Computed values

Crystal & Space group & Case & experiment & Functional & Remark & Result \\
\hline
N$_4$PbSi$_2$ & #11 & - & - & PBE & - & harmonic average of the effective mass of holes over crystal directions 1.398 m₀ \\
GeO$_6$Pb$_2$ & #21 & - & - & r2SCAN0 & - & calculated smallest direct gap 3.013 eV \\
rhombohedral BiFeO3 & R3c & +1.2% biaxial strain in the (0001) plane & - & PBEsol & - & calculated band-gap energy 0.84 eV \\
ordered Ga$_{1.5}$Al$_{0.5}$O$_3$ & #8 & (001) plane strained biaxially by +2% & - & PET-MAD-S 1.6 (machine-learned potential) & - & atomic volume 10.5 Å³ per atom \\
Ge5Si2C & P3m1 & +3% uniaxial strain along [11-20], other dimensions held & - & GFN1-xTB (tight binding) & - & density of states within about 0.2 eV of the Fermi energy 0.127 states/eV per atom; strain energy E$_s$ 6.754 meV atom⁻¹; longitudinal stress in uniaxial tension (+) or compression (−) 2.951 GPa \\
BiI$_4$Tl & #65 & - & - & revPBE+D3(BJ) & - & calculated smallest direct gap 1.026 eV \\
gold(I) bromide & #138 & uniaxial strain ε = -1.5% along [100] & - & PBE+D3(BJ) & - & strain energy E$_s$ 0.288 meV atom⁻¹; longitudinal stress in uniaxial tension (+) or compression (−) -0.254 GPa \\
Co$_6$NbW & #187 & ferromagnetic (0001) planes stacked antiferromagnetically & - & PBE & - & atomic volume 11.7 Å³ per atom \\
γ-stannous fluoride & #92 & - & SnF2 (P212121): volume 18.11 Å³/atom (diffraction) & PET-OMat-S (machine-learned potential) & - & atomic volume 19.4 Å³ per atom \\
ordered Ta$_{0.5}$Nb$_{0.5}$P & #44 & - & - & PBEsol & - & atomic volume 15.5 Å³ per atom \\
InPdSn$_4$Y$_2$ & #123 & - & - & PBEsol & - & atomic volume 22.8 Å³ per atom \\
rutile GeO2 & P42/mnm & - & shear modulus 150.9 GPa (rutile, 293 K, Hill average of single-crystal elastic constants, ultrasonic pulse), Young's modulus 378 GPa (tetragonal), C11 337.2 GPa (rutile structure, 298 K), C12 188.2 GPa (rutile structure, 298 K), C13 187.4 GPa (single crystal, ultrasonics) & PBE & - & modulus of rigidity (Hill average) 122.2 GPa; VRH Young's modulus 305.0 GPa; elastic constant C$_{11}$ 257.3 GPa; elastic constant C$_{12}$ 141.9 GPa; elastic constant C$_{13}$ 150.0 GPa \\
MgZnO2 & R-3m & - & MgZnO2 (alloy, P63mc): band gap 4.5 eV (film) & HSE06 & - & calculated smallest direct gap 4.497 eV \\
Al$_2$In$_4$P$_3$Sb$_3$ & #156 & - & - & MACE-MPA-0 (machine-learned potential) & - & compression modulus 54 GPa \\
rhombohedral potassium niobate & #160 & - & KNbO3 (P4mm): volume 12.98 Å³/atom (diffraction) & SevenNet-l3i5+D3(BJ) (machine-learned potential) & - & atomic volume 13.4 Å³ per atom \\
Ag6Ni6MnO14 & R-3 & - & - & PBE+U & - & atomic volume 11.2 Å³ per atom \\
WC-type vanadium nitride & #187 & - & - & LDA & - & average Fermi velocity 2.584 10⁵ m/s; total energy with respect to the NaCl-type structure -207.6 meV atom⁻¹ \\
PtSiTi & #216 & (001) plane strained biaxially by -2.4% & - & PBE & - & atomic volume 16.8 Å³ per atom \\
YNbSe2Te2 & P-6m2 & - & - & r2SCAN+D3(BJ) & - & atomic volume 27.4 Å³ per atom \\
CoLi$_2$Mn$_3$O$_8$ & #160 & (0001) plane strained biaxially by -0.5% & - & PBEsol+U & - & net magnetization 0.43 μB/atom \\
C$_2$SbTa & #160 & - & - & LDA & doubtful: the cell is unstable against strain in DFT & elastic constant C$_{11}$ 222.2 GPa; elastic constant C$_{12}$ 83.77 GPa; elastic constant C$_{13}$ 6.41 GPa; elastic constant C$_{33}$ 37.94 GPa; elastic constant C$_{44}$ -10.43 GPa \\
SiZr2SnO8 & Amm2 & - & - & PBEsol & - & density 5.847 g/cm³; average distance from each atom to its closest neighbor 1.915 Å; unit-cell edge length a 3.590 Å; lattice parameter b 6.695 Å; lattice parameter c 10.81 Å; average distance from the Si site to its 4 nearest neighbors 1.827 Å \\
strontium bromide & #225 & at the lattice parameters of SrCl$_2$ & - & PBEsol & - & modulus of rigidity (Hill average) 15.23 GPa; VRH Young's modulus 42.35 GPa; elastic constant C$_{11}$ 108.8 GPa; elastic constant C$_{12}$ 42.59 GPa; elastic constant C$_{44}$ 8.51 GPa \\
MgO$_6$Zn$_5$ & #146 & - & - & rigid-ion Morse (force field) & - & atomic volume 11.7 Å³ per atom \\
niobium arsenide & #109 & +2.4% biaxial (001) strain at constant perpendicular cell length & - & PBE & - & strain energy E$_s$ 23.51 meV atom⁻¹; half-trace of the in-plane stress tensor (compression negative) 8.544 GPa \\
Bi$_2$S$_3$Sb$_2$Te$_3$ & #8 & - & - & PBEsol & - & formation energy per atom -0.19 eV atom⁻¹ \\
tetragonal tungsten trioxide & #130 & at 2 gigapascals & - & vdW-DF-C09 & without LO-TO splitting & ω$_{max}$(Γ) 1061 cm-1 \\
iron distannide & #69 & uniaxial strain ε = -1% along [001] & - & PBE & - & calculated band-gap energy 0.00 eV \\
hcp Al & P63/mmc & - & - & rVV10 & - & density of states within about 0.2 eV of the Fermi energy 0.423 states/eV per atom; average Fermi velocity 14.74 10⁵ m/s \\
gallium(II) sulfide & #166 & uniaxial strain ε = -2% along [1$\bar{1}$00] & unstrained GaS (P63/mmc): volume 21.57 Å³/atom (diffraction) & PET-MAD-S 1.6+D3(BJ) (machine-learned potential) & - & atomic volume 21.2 Å³ per atom \\
Pd3Ag3Sn2 & Pmm2 & - & - & MACE-MPA-0 (machine-learned potential) & - & compression modulus 94 GPa \\
MoSSe & - & free-standing 2D crystal & - & PBE & doubtful & electron affinity 4.44 eV \\